First-principles data

GFN1-xTB (tight binding) predicts that Ru9Rh (space group P-6m2) (-1.2% biaxial strain in the (0001) plane) has a V/N of 13.9 Å3/atom.

Measurements on TiN (Fm-3m) find a volume of 9.49 Å³/atom (diffraction). PBEsol gives rocksalt titanium nitride (space group No. 225) a V/N of 9.3 Å3/atom.

PET-OMAD-S (machine-learned potential) gives InGaAsSb (space group No. 25) (+0.75% (001) biaxial strain) a min. optical phonon freq. at Γ (imag. as negative) of 51.43 cm-1.

Experimentally, unstrained SiC (R3m) has a volume of 10.36 Å³/atom (diffraction). r2SCAN gives 4H-silicon carbide (-2.4% (0001) biaxial strain) a V/N of 9.9 Å3/atom.

PBE predicts that Y<sub>2</sub>Sc<sub>2</sub>Al<sub>3</sub>N<sub>7</sub> (space group No. 166) (+3.6% (0001) biaxial strain) has a V/N of 11.8 Å3/atom.

PET-OMAD-S+D3(BJ) (machine-learned potential) gives HfTiZr<sub>2</sub>O<sub>8</sub> (space group No. 121) (+1% (100) biaxial strain) a strain energy of 2.626 meV per atom and an average in-plane stress (tensile positive) of 3.806 GPa.

PET-MAD-S 1.6 (machine-learned potential) predicts that SiGe3 (space group P-4m2) (-3% biaxial strain in the (001) plane, other dimensions held) has a strain energy of 21.70 meV per atom and an average in-plane stress (tensile positive) of -5.687 GPa.

HSE06 predicts that PbSrHfTiO<sub>6</sub> (space group No. 25) (using the BaSrHfTiO<sub>6</sub> cell parameters) has a calculated E<sub>g</sub> of 3.74 eV.

PBEsol gives CsCl-type cobalt monosilicide a net magnetic moment μ of 0.24 Bohr magnetons per atom.

PBE gives PbTiO2Te (space group P4/mmm) (remark: doubtful) an elastic stiffness c44 of 12.13 GPa and an isotropic Poisson ratio (VRH) of 0.320.

HSE06@PBE gives RbAuSe (space group No. 63) (+0.8% (100) biaxial strain) a calculated smallest valence-to-conduction band gap at the same k-point of 2.821 eV.

PBE predicts that Li<sub>2</sub>PdH<sub>4</sub> (space group No. 139) (-1.5% (001) biaxial strain) has a V/N of 9.2 Å3/atom.

LDA predicts that GeSi<sub>7</sub>C<sub>8</sub> (space group No. 156) has a hole conductivity effective mass (directional harmonic mean) of 0.640 m_0.

PBEsol predicts that a freestanding sheet of SiPH<sub>6</sub>F has a separation of the outermost nuclei along the surface normal of 3.306 angstrom, a length of lattice vector a of 5.108 angstrom and an average Si-site bond length (3 nearest neighbors) of 1.499 angstrom.

PET-OMAD-S (machine-learned potential) gives HgZn<sub>3</sub>S<sub>4</sub> (space group No. 6) (+2% (010) biaxial strain) (remark: without LO-TO splitting) a highest phonon wavenumber at q = 0 (without LO–TO splitting) of 326 cm-1.

PBEsol predicts that TaNb<sub>3</sub>VN<sub>5</sub> (space group No. 160) has a V/N of 10.1 Å3/atom.

WC predicts that RuCo2IrSi8 (space group R3m) has a density of states within about 0.4 eV of the Fermi energy of 0.378 states/eV per atom.

PET-OMat-S (machine-learned potential) predicts that CdBeSeTe (space group Pmm2) has a formation energy per atom of -0.48 eV per atom.

LDA predicts that Ga2CS (space group P3m1) has a V/N of 15.4 Å3/atom.

In experiments on ZrC (Fm-3m), the volume is 12.98 Å³/atom (298 K, diffraction). PET-MAD-S 1.6 (machine-learned potential) gives zirconium carbide (ZrC) (space group No. 194) a V/N of 13.9 Å3/atom.

MACE-MPA-0 (machine-learned potential) predicts that Co<sub>2</sub>NiPt<sub>2</sub>CuAl<sub>6</sub> (space group No. 25) (+2.4% strain along the [001] axis, no transverse cell relaxation) has a strain energy of 5.830 meV per atom and a uniaxial stress σ (positive in tension) of 5.777 GPa.

PBEsol predicts that In<sub>2</sub>Al<sub>3</sub>As<sub>5</sub> (space group No. 160) (-4.5% (0001) biaxial strain) has a V/N of 23.4 Å3/atom.

PBE predicts that InAl3N4 (space group P3m1) has a calculated E<sub>g</sub> of 1.42 eV.

LDA predicts that hexagonal close-packed ruthenium (-1% (0001) biaxial strain) has a density of states within about 0.2 eV of the Fermi energy of 0.753 states/eV per atom and an average electron speed at the Fermi level of 7.159 10⁵ m/s.

rVV10 gives Ru2Rh (space group C2/c) a density of states within about 0.2 eV of the Fermi energy of 0.899 states/eV per atom.

PBE0 gives InAlO<sub>3</sub> (space group No. 194) (using the InGaO<sub>3</sub> cell parameters) a calculated E<sub>g</sub> of 4.28 eV.

HSE06@PBE gives Rb2PbSnI6 (space group P4/mmm) a calculated smallest valence-to-conduction band gap at the same k-point of 1.295 eV.

In experiments on TaVO5 (Pnma), the volume is 16.19 Å³/atom (diffraction). PBEsol gives TaVO<sub>5</sub> (space group No. 26) a V/N of 15.5 Å3/atom.

When Bi2Al4O9 (Pbam) is measured, a = 7.713, b = 8.114, c = 5.691 Å (diffraction, on the paper's own axes). When unstrained Bi2Al4O9 (Pbam) is measured, the density is 6.12 g/cm³. PBEsol gives mullite-type Bi<sub>2</sub>Al<sub>4</sub>O<sub>9</sub> (-1.5% (001) biaxial strain) a length of lattice vector a of 7.577 angstrom, a b lattice parameter of 8.029 angstrom, a unit cell dimension c of 5.758 angstrom, a calculated density of 6.351 g cm⁻³, an average nearest-neighbour interatomic distance of 1.854 angstrom and a shortest O–neighbor distance in the first coordination shell of 1.740 angstrom.

Experimentally, Nb2O5 (orthorhombic, Pbam) has a band gap of 3.5 eV. GW (G0W0 from PBE) predicts that Nb2O5 (space group P2/m) has a calculated smallest valence-to-conduction band gap at the same k-point of 3.506 eV.

MACE-MPA-0 (machine-learned potential) gives Heusler TiNi<sub>2</sub>In (-0.75% (001) biaxial strain) a V/N of 14.3 Å3/atom.

PBE predicts that PdNiSi (space group No. 189) (+2% (11-20) biaxial strain) has a V/N of 13.0 Å3/atom.